Computed values

KInS2 (space group C2/c)
functional: DFT-PBE
theoretical minimum direct band gap: 2.06 eV

monoclinic Na₂In₂SiS₆ (space group Cc, monoclinic), at the r²SCAN equilibrium geometry
functional: QSGW
theoretical minimum direct band gap: 4.84 eV
experiment: band gap 3.27 eV (monoclinic)

tetragonal scheelite BiVO4 (space group I41/a), on the r2SCAN structure
functional: DD-RSH-CAM with spin-orbit coupling
theoretical minimum direct band gap: 3.80 eV

brownmillerite Sr₂Co₂O₅ (space group Ima2, orthorhombic)
functional: B3LYP
theoretical minimum direct band gap: 2.78 eV

pyrite-type NiS2 (space group Pa-3)
functional: LAK
theoretical minimum direct band gap: 1.49 eV

tetragonal LiAlO₂ (lithium aluminum oxide) (space group P4₁2₁2, tetragonal)
functional: HSEsol
theoretical minimum direct band gap: 6.53 eV

orthorhombic MgB₄ (magnesium tetraboride) (space group Pnma, orthorhombic)
functional: DFT-HSE06
theoretical minimum direct band gap: 1.16 eV

defect chalcopyrite mercury gallium selenide (space group I4̄, tetragonal), using the r2SCAN-rVV10 relaxed structure
functional: an optimally tuned hybrid with spin-orbit coupling
theoretical minimum direct band gap: 2.01 eV
experiment: smallest direct gap 1.95 eV (thiogallate, 300 K, optical)

bixbyite yttria
functional: r²SCANh
theoretical minimum direct band gap: 5.51 eV
experiment: band gap 5.6 eV (approximate)

GGG (gadolinium gallium garnet)
functional: DFT-PBEsol
theoretical minimum direct band gap: 3.28 eV
experiment: band gap 5.7 eV (garnet, 298 K)

monoclinic Zn₂P₂S₆ (zinc phosphorus trisulfide) (space group C2/m, monoclinic), using the r2SCAN-rVV10 relaxed structure
functional: LC-ωPBE
theoretical minimum direct band gap: 8.57 eV

zincblende cuprous chloride (space group F4̄3m, cubic)
functional: HSE06+D3
theoretical minimum direct band gap: 2.42 eV
experiment: band gap 3.4 eV

MnBr2 (space group P-3m1)
functional: r²SCANh
theoretical minimum direct band gap: 4.43 eV
experiment: MnBr2 (P-3m1): band gap 4.4 eV (film, 1 layer, 1.7 K, scanning tunnelling spectroscopy)

orthorhombic InBr (indium(I) bromide) (space group Cmcm, orthorhombic)
functional: vdW-DF3-opt2
theoretical minimum direct band gap: 1.20 eV
experiment: smallest direct gap 2.33 eV (2 K, polarised reflection)

cadmium chromium sulfide thiospinel
functional: RPBE
theoretical minimum direct band gap: 1.06 eV

orthorhombic NaGe₃P₃ (space group Pmc2₁, orthorhombic)
functional: rev-vdW-DF2
theoretical minimum direct band gap: 1.40 eV

tetragonal Zn₃As₂ (zinc arsenide) (space group P4₂/nmc, tetragonal)
functional: HSEsol
theoretical minimum direct band gap: 0.53 eV
experiment: Zn3As2 (I41/acd): band gap 1.0 eV

orthorhombic K₂PdSe₁₀ (space group Pbam, orthorhombic)
functional: HSEsol
theoretical minimum direct band gap: 1.63 eV

orthorhombic Ba₂YInSe₅ (space group Cmc2₁, orthorhombic), using the r2SCAN-rVV10 relaxed structure
functional: LC-ωPBE
theoretical minimum direct band gap: 6.62 eV
experiment: band gap 2.31 eV (powder, diffuse reflectance)

triclinic K₂B₄O₇ (potassium tetraborate) (space group P1̄, triclinic)
functional: DFT-r2SCAN
theoretical minimum direct band gap: 5.57 eV

monoclinic LaPO₄ (lanthanum orthophosphate) (space group P2₁/c, monoclinic), at the r²SCAN equilibrium geometry
functional: G0W0@r²SCAN, plus r²SCAN's shift by spin-orbit coupling
theoretical minimum direct band gap: 9.16 eV
experiment: band gap 8.7 eV

orthorhombic Ag₈SnSe₆ (space group Pmn2₁, orthorhombic), at the r²SCAN equilibrium geometry
functional: LAK
remark: it relaxed far from the starting structure
theoretical minimum direct band gap: 0.74 eV
experiment: optical gap 0.83 eV (β', 295 K, absorption edge)

monoclinic KPb₂Cl₅ (potassium lead chloride) (space group P2₁/c, monoclinic)
functional: HSE06+D3
remark: it relaxed far from the starting structure
theoretical minimum direct band gap: 4.74 eV
experiment: band gap 4.79 eV (monoclinic)

Ba5(BO3)3F (space group Pnma), on the r2SCAN structure
functional: PBE0
theoretical minimum direct band gap: 6.42 eV
experiment: optical gap 5.42 eV (orthorhombic, Sr5(BO3)3F type, single crystal, 80 K, optical absorption)